Compound & Space group & Case & experiment & Functional & IP [eV] \\
\hline
trigonal Al2 As1 P1 & P3m1 & (11-20)-oriented surface, 7.9 Å film & - & PBE+D3(BJ) & 5.66 \\
zinc-blende tantalum(IV) carbide & - & (110)-oriented surface, 6.8 Å film & - & PBEsol & 4.27 \\
2H-WS2 & P63/mmc & sheet, 2 layers & WS2 (R3m): ionisation energy = 5.74 eV (film, 1 layer) & rev-vdW-DF2 & 5.55 \\
InAlAsSb & R3m & (11-20) surface, 8.7 Å film & - & PBEsol & 4.96 \\
orthorhombic hafnium zirconate & Pmmn & (100)-oriented surface, 5.4 Å film & - & PBE0@PBE & 6.22 \\
trigonal Cd2 Mg1 Te3 & P3m1 & (11-20)-oriented surface, 9.3 Å film & - & PBE & 5.48 \\
monoclinic Al1 Ga1 N2 & Cm & (010)-oriented surface, 7.9 Å film & - & HSE06@PBE & 6.62 \\
rutile hafnium dioxide & P42/mnm & (100)-oriented surface, 4.8 Å film & - & LDA & 7.94 \\
tetragonal Br2 Na4 O1 & I4/mmm & (001)-oriented surface, 21.8 Å film & - & HSE06@PBE & 5.42 \\
orthorhombic strontium difluoride & Pnma & (001)-oriented surface, 3.7 Å film & SrF2 (Fm-3m): ionisation energy = 10.96 eV (printed as work function, counted from valence band top) & PBE0@PBE & 10.75 \\
silicon(IV) oxide & - & (100) surface slab, about 10 Å thick & - & revPBE & 8.45 \\
monoclinic Al1 N4 Sc3 & P21/m & (010)-oriented surface, 7.7 Å film & - & PBEsol & 3.44 \\
rock-salt ZnO & Fm-3m & (110) surface, 6.1 Å film & ZnO (P63mc): ionisation energy = 7.82 eV (photothreshold) & BLYP+D3 & 4.83 \\
Ga2PSb & Pmn21 & (100) surface, 8.3 Å film & - & PBEsol & 5.15 \\
tetragonal Ge1 Si3 Sn2 & I-4m2 & (100)-oriented surface, 8.3 Å film, hydrogen-capped & - & PW91 & 4.49 \\
hexagonal boron nitride & P-6m2 & nanosheet, 3 layers & - & rev-vdW-DF2 & 5.95 \\
Sb2Se3 & Pnma & sheet, 2 layers & Sb2Se3 (orthorhombic, Pbnm setting, Pnma): ionisation energy = 5.13 eV ((100) face, XPS valence band edge and secondary electron cut-off) & r2SCAN+D4 & 5.13 \\
Cd2SSe & R3m & (11-20) surface, 8.4 Å film & - & PBE & 5.83 \\
tetradymite-type Bi2Se2Te & - & nanosheet, 2 layers & - & PBEsol+D3 & 5.53 \\
zirconium titanate & - & (100) surface slab, about 8 Å thick, with Se for the outermost O & - & PBEsol & 7.01 \\
alpha-gallia & R-3c & (0001)-oriented surface, 6.7 Å film & - & SCAN & 7.30 \\
monoclinic Ga1 In1 N2 & Cm & (010)-oriented surface, 8.5 Å film & - & r2SCAN & 5.65 \\
chalcopyrite copper gallium ditelluride & - & (110)-oriented surface, 4.3 Å film & - & PBE & 5.00 \\
pyrite-type platinum diantimonide & Pa-3 & (001)-oriented surface, 6.5 Å film & - & PBE & 4.60 \\
geikielite (magnesium titanium trioxide) & - & (0001)-oriented surface, 4.6 Å film & - & r2SCAN+rVV10 & 5.19 \\
rhombohedral Ga1 Hg1 O4 Sc1 & R3m & (11-20)-oriented surface, 5.0 Å film & - & LDA & 7.05 \\
In2GaSe3 & Cm & sheet, 1 layer & - & PBE+D3(BJ) & 5.84 \\
Hg2AsI & R3m & (11-20) surface, 4.4 Å film & - & LDA & 5.81 \\
monoclinic zinc tungsten oxide & - & (001)-oriented surface, 7.4 Å film & - & PBEsol & 7.60 \\
monoclinic Ga3 S1 Se2 & Cm & nanosheet, 2 layers & - & LDA & 5.67 \\
orthorhombic As4 Ga5 Sb1 & Imm2 & (100)-oriented surface, 8.2 Å film & - & PBE+D3 & 4.83 \\
Ge1 S2 Sn1 & - & nanosheet & - & PBEsol & 4.64 \\